DFT results

At the r²SCAN level, Ge1 O6 Sn2 (Pnnm, orthorhombic) shows a formation energy of -1.8 eV per atom.
At the r2SCAN+rVV10 level, 6H-rubidium magnesium chloride (P63/mmc, hexagonal) shows a formation energy of -2.3 eV per atom.
At the r²SCAN level, V2TeO7 (Pca21) shows a formation energy of -2.0 eV per atom.
At the r²SCAN level, Bi1 Rh2 Te3 (P21/m, monoclinic) shows a formation energy of -0.4 eV per atom.
At the PBEsol level, Cu1 K1 O9 Si4 (C2/m, monoclinic) shows a formation energy of -2.5 eV per atom.
Experiment gives Y2Ti2O7 (Fd-3m) a formation enthalpy of -3.65 eV/atom (powder, 298.15 K, oxide melt solution calorimetry). At the r²SCAN level, pyrochlore yttrium dititanate (Fd-3m, cubic) shows a formation energy of -3.6 eV per atom.
At the r2SCAN+rVV10 level, Cs2 O12 Sb4 Sr1 (R-3, rhombohedral) shows a formation energy of -1.9 eV per atom.
According to r²SCAN, C2 Ti1 V1 (P63/mmc, hexagonal) has a formation energy of -0.7 eV per atom.
At the r2SCAN+rVV10 level, Br2 Ca2 Cl1 F1 I1 Li1 (P-1, triclinic) shows a formation energy of -2.5 eV per atom.
According to r2SCAN+rVV10, Cd3 Mg1 Se4 (P-43m, cubic) has a formation energy of -0.9 eV per atom.
According to r2SCAN+rVV10, Sb1 Se4 Tl3 (I-43m, cubic) has a formation energy of -0.4 eV per atom.
According to r2SCAN+rVV10, As2 Ca1 Sn2 (R-3m, rhombohedral) has a formation energy of -0.6 eV per atom.
According to r2SCAN+U, Ba7 Cu4 Hg1 Ir4 O24 (P2, monoclinic) has a formation energy of -1.7 eV per atom.
According to r²SCAN, GaSiHSe (Pnma) has a formation energy of -0.3 eV per atom.
At the r²SCAN level, Al5 Co6 Mn1 (P-3m1, trigonal) shows a formation energy of -0.5 eV per atom.
At the r2SCAN+rVV10 level, Bi5 Ge3 Te24 Y8 (Cm, monoclinic) shows a formation energy of -0.9 eV per atom.
According to r²SCAN, RbSc2Hf5N8 (P63/mmc) has a formation energy of -1.9 eV per atom.
At the r²SCAN level, Al11 Cu2 Pd24 Ta1 Zn10 (P-3m1, trigonal) shows a formation energy of -0.7 eV per atom.
According to r²SCAN, LaScGe (P-62m) has a formation energy of -0.8 eV per atom.
At the r2SCAN+rVV10 level, AgGa5Se8 (P1) shows a formation energy of -0.6 eV per atom.
At the r²SCAN level, BaB2S (P4/mmm) shows a formation energy of -1.2 eV per atom.
According to r2SCAN+D4, Ga2 S2 Si1 (P-3m1, trigonal) has a formation energy of -0.6 eV per atom.
Experimentally, Ni1 Pt1 (P4/mmm) has a formation enthalpy of -19 kJ/mol (298 K, calorimetry). According to r²SCAN, Ni1 Pt1 (I41/amd, tetragonal) has a formation energy of -0.1 eV per atom.
According to r²SCAN, Be5 Pd2 Rh4 (Cmmm, orthorhombic) has a formation energy of -0.5 eV per atom.
At the r²SCAN level, RhAuIn2 (P21) shows a formation energy of -0.3 eV per atom.
At the HSE06 level, SrCa3N2F2 (Pmmn) shows a formation energy of -2.0 eV per atom.
At the r²SCAN level, Ag1 Au2 Cu1 (P4/mmm, tetragonal) shows a formation energy of -0.1 eV per atom.
At the r2SCAN+rVV10 level, Bi4 Cu3 La3 (I-43d, cubic) shows a formation energy of -0.8 eV per atom.
According to r2SCAN+rVV10, Cu4Al20TeS31 (R3m) has a formation energy of -1.2 eV per atom.
At the r²SCAN level, C16 N3 Ti20 (P4/m, tetragonal) (no spin) shows a formation energy of -1.2 eV per atom.
At the r²SCAN level, Fe3 Sn1 (R-3m, rhombohedral) shows a formation energy of 0.1 eV per atom.
Experimentally, MoSe2 (P63/mmc) has a formation enthalpy of -234.4 kJ/mol (298 K, fluorine combustion calorimetry). According to HSE06+D3, molybdenum diselenide (R3m, rhombohedral) has a formation energy of -0.8 eV per atom.